According to r2SCAN, NbV₇B₈ (#5) has an a-axis length of 4.275 Å, a b of 16.29 Å, a lattice parameter c of 4.275 Å, a mass per unit volume of 5.979 g/cm^3, an average distance from each atom to its closest neighbor of 2.026 Å and a ∠(a, c) of the conventional cell of 90.12 °.
According to HSE06+D3, C10H10O4Te2 (P-1) (at 0.5 GPa) has a first-shell Te bond distance (max.) of 2.139 Å and a (V − V0)/V0 of -4.023 %.
At the PBE0 level, Li₂YScS₄ (#10) shows a computed smallest valence-to-conduction band gap at the same k-point of 3.330 eV.
At the PBEsol level, VCu3 (Fm-3m) shows a density of states within about 0.2 eV of the Fermi energy of 0.547 states/eV per atom, a Fermi velocity averaged over the Fermi surface of 2.786 10⁵ m/s, a Hill-averaged shear modulus GH of 59.90 GPa, an E_Hill of 162.0 GPa, a C11 of 202.8 GPa and a C12 of 172.9 GPa.
According to r2SCAN-L, mercury oxide (#186) has a computed energy gap of 0.00 eV. In the lab, HgO (Pnma) shows a band gap of 2.2 eV (at an unstated temperature).
At the PBEsol level, Tl2RhF6 (Fm-3m) (-1% uniaxial strain along [110]) shows a net magnetization of 0.11 μ_B/atom.
According to rVV10, HfZrVTe₆ (#8) has an enthalpy of formation of -0.59 eV per atom.
According to r2SCAN+rVV10, PdCrSe4 (P2/m) (spins alternating (001) planes) has a net magnetization of 0.00 μ_B/atom.
According to r2SCAN, YbPd2Pt (P4/mmm) (+1.6% biaxial strain in the (001) plane) has a computed energy gap of 0.00 eV.
At the PBEsol+U+D3(BJ) level, GdSc₂ZnN (#123) shows a bulk modulus K of 108 GPa.
According to DD-RSH-CAM, C₁₄H₂₂Cl₂Cu₂N₄O₂ (#2) (at 2 GPa) has a computed energy gap of 2.47 eV.
At the HSE06 level, Mn₃N (#182) (+0.8% biaxial strain in the (10-10) plane) shows a net magnetization of 2.50 μ_B/atom.
According to r2SCAN+D4, C₂₄H₁₂Cl₄N₄O₂S₈ (#2) (at 0.5 GPa) has a computed energy gap of 0.00 eV.
At the r2SCAN level, Ti₄FeC₂N₃ (#160) shows an enthalpy of formation of -1.20 eV per atom.
According to r2SCAN, YbHOSe (#11) has a ⟨d⟩ from the Yb site to its 3 NNs of 2.288 Å.
At the MACE-MPA-0 (machine-learned potential) level, Ru₆In₅Sn (#65) (+2% biaxial strain in the (001) plane, other dimensions held) shows an elastic strain energy of 13.10 meV atom⁻¹ and a mean in-plane stress σ∥ (positive = tensile) of 5.860 GPa.
At the HSE06 level, Rb₂GeClBr₃ (#71) (on the lattice of Cs2GeClBr3) shows an absorption edge at α = 10 μm⁻¹ of 2.353 eV, a refractive index at 589 nm of 2.307, a refractive index at 193 nm of 1.323 and an Im(ñ) at 193 nm of 0.690.
According to HSE06, AgHg₂AlS₄ (#121) has an enthalpy of formation of -0.55 eV per atom.
According to LDA, SnMoSeTe₃ (#187) has a density of states within about 0.4 eV of the Fermi energy of 0.356 states/eV per atom.
According to rev-vdW-DF2, SbB₂NAs₂ (#44) (at 1 GPa) has a mean atomic volume of 15.2 Å³/atom.
At the PBEsol level, Ag₂TiS₃ (#9) shows a mean atomic volume of 21.6 Å³/atom.
According to HSE06, SrMg₂Te₃ (#164) has a computed smallest valence-to-conduction band gap at the same k-point of 2.392 eV and a hole effective mass (harmonic mean over directions) of 0.308 m0.
At the r2SCAN+rVV10 level, C₁₀H₈Br₂F₂Sb₂Ni (#2) shows a net magnetization of 0.08 μ_B/atom.
According to SevenNet-l3i5 (machine-learned potential), GdCuO₂ (#194) has a C44 of 12.56 GPa, a ν_VRH of 0.378, an aggregate compressional wave velocity VP of 4.840 km s⁻¹, a transverse acoustic velocity vT in polycrystalline form of 2.144 km s⁻¹ and an elastic-constant Debye temperature TD of 283.9 K.